Calculated properties

formula & symmetry & method & remark & result & lab value \\
\hline
Li3Pb & Fm-3m & r²SCAN & metallic, and in good metals electrons carry most of the heat & electronic thermal conductivity from the Wiedemann–Franz law at 300 K 47 W/m·K; ratio of bulk to shear moduli (K/G) 1.59; longitudinal speed of sound 3.14 km s⁻¹; transverse acoustic velocity 1.84 km s⁻¹; mean sound speed 2.04 km s⁻¹; θ$_{D}$ 229 K; minimal lattice thermal conductivity (k$_{min}$) 0.54 W/m·K & - \\
SrAg$_{2}$GeSi & I4mm, #107 & r²SCAN & metallic, and in good metals electrons carry most of the heat & electronic thermal conductivity from the Wiedemann–Franz law at 300 K 64 W/m·K; ratio of bulk to shear moduli (K/G) 1.77; longitudinal speed of sound 4.47 km s⁻¹; transverse acoustic velocity 2.54 km s⁻¹; mean sound speed 2.82 km s⁻¹; θ$_{D}$ 305 K; minimal lattice thermal conductivity (k$_{min}$) 0.70 W/m·K & - \\
SrZn$_{2}$AlSi & Imm2, #44 & r²SCAN & metallic, and in good metals electrons carry most of the heat & electronic thermal conductivity from the Wiedemann–Franz law at 300 K 49 W/m·K; ratio of bulk to shear moduli (K/G) 1.24; longitudinal speed of sound 5.48 km s⁻¹; transverse acoustic velocity 3.42 km s⁻¹; mean sound speed 3.77 km s⁻¹; θ$_{D}$ 416 K; minimal lattice thermal conductivity (k$_{min}$) 0.94 W/m·K & - \\
Hf4AuGaN2 & P-6m2 & r²SCAN & metallic, and in good metals electrons carry most of the heat & electronic thermal conductivity from the Wiedemann–Franz law at 300 K 24 W/m·K; ratio of bulk to shear moduli (K/G) 1.78; longitudinal speed of sound 4.84 km s⁻¹; transverse acoustic velocity 2.75 km s⁻¹; mean sound speed 3.05 km s⁻¹; θ$_{D}$ 364 K; minimal lattice thermal conductivity (k$_{min}$) 0.92 W/m·K & - \\
PdVS$_{2}$ & P-6m2, #187 & r²SCAN & metallic, and in good metals electrons carry most of the heat & PBEsol Wiedemann-Franz electronic thermal conductivity κ$_{el}$ at 300 K 21 W/m·K; ratio of bulk to shear moduli (K/G) 2.12; longitudinal speed of sound 5.77 km s⁻¹; transverse acoustic velocity 3.10 km s⁻¹; mean sound speed 3.46 km s⁻¹; θ$_{D}$ 410 K; minimal lattice thermal conductivity (k$_{min}$) 1.1 W/m·K & - \\
Sc$_{3}$P$_{2}$S & P-3m1, #164 & r²SCAN & metallic, and in good metals electrons carry most of the heat & electronic thermal conductivity from the Wiedemann–Franz law at 300 K 48 W/m·K; ratio of bulk to shear moduli (K/G) 1.40; longitudinal speed of sound 7.60 km s⁻¹; transverse acoustic velocity 4.59 km s⁻¹; mean sound speed 5.08 km s⁻¹; θ$_{D}$ 572 K; minimal lattice thermal conductivity (k$_{min}$) 1.3 W/m·K & - \\
W2CoB2 & Immm & r²SCAN & metallic, and in good metals electrons carry most of the heat & electronic thermal conductivity from the Wiedemann–Franz law at 300 K 41 W/m·K; ratio of bulk to shear moduli (K/G) 1.57; longitudinal speed of sound 6.72 km s⁻¹; transverse acoustic velocity 3.94 km s⁻¹; mean sound speed 4.37 km s⁻¹; θ$_{D}$ 601 K; minimal lattice thermal conductivity (k$_{min}$) 1.7 W/m·K & - \\
TbOsGa3 & Pm-3m & r²SCAN & metallic, and in good metals electrons carry most of the heat & electronic thermal conductivity from the Wiedemann–Franz law at 300 K 16 W/m·K; ratio of bulk to shear moduli (K/G) 1.87; longitudinal speed of sound 4.62 km s⁻¹; transverse acoustic velocity 2.58 km s⁻¹; mean sound speed 2.87 km s⁻¹; θ$_{D}$ 330 K; minimal lattice thermal conductivity (k$_{min}$) 0.81 W/m·K & - \\
W$_{2}$Pd$_{3}$Pt & Pmm2, #25 & r²SCAN & metallic, and in good metals electrons carry most of the heat & PBEsol Wiedemann-Franz electronic thermal conductivity κ$_{el}$ at 300 K 42 W/m·K; ratio of bulk to shear moduli (K/G) 2.23; longitudinal speed of sound 5.19 km s⁻¹; transverse acoustic velocity 2.75 km s⁻¹; mean sound speed 3.07 km s⁻¹; θ$_{D}$ 372 K; minimal lattice thermal conductivity (k$_{min}$) 0.98 W/m·K & - \\
TaW & P21/m & r²SCAN & metallic, and in good metals electrons carry most of the heat & electronic thermal conductivity from the Wiedemann–Franz law at 300 K 87 W/m·K; ratio of bulk to shear moduli (K/G) 3.25; longitudinal speed of sound 4.48 km s⁻¹; transverse acoustic velocity 2.09 km s⁻¹; mean sound speed 2.35 km s⁻¹; θ$_{D}$ 274 K; minimal lattice thermal conductivity (k$_{min}$) 0.73 W/m·K & - \\
HfZrZn$_{2}$ & P4/mmm, #123 & r²SCAN & metallic, and in good metals electrons carry most of the heat & electronic thermal conductivity from the Wiedemann–Franz law at 300 K 31 W/m·K; ratio of bulk to shear moduli (K/G) 2.19; longitudinal speed of sound 4.57 km s⁻¹; transverse acoustic velocity 2.43 km s⁻¹; mean sound speed 2.72 km s⁻¹; θ$_{D}$ 309 K; minimal lattice thermal conductivity (k$_{min}$) 0.77 W/m·K & - \\
Pd$_{2}$HfIn & Fm-3m, #225 & r²SCAN & metallic, and in good metals electrons carry most of the heat & electronic thermal conductivity from the Wiedemann–Franz law at 300 K 13 W/m·K; ratio of bulk to shear moduli (K/G) 4.16; longitudinal speed of sound 4.19 km s⁻¹; transverse acoustic velocity 1.79 km s⁻¹; mean sound speed 2.02 km s⁻¹; θ$_{D}$ 232 K; minimal lattice thermal conductivity (k$_{min}$) 0.64 W/m·K & Debye temperature = 243 K (Heusler, ceramic, calorimetric, specific heat) \\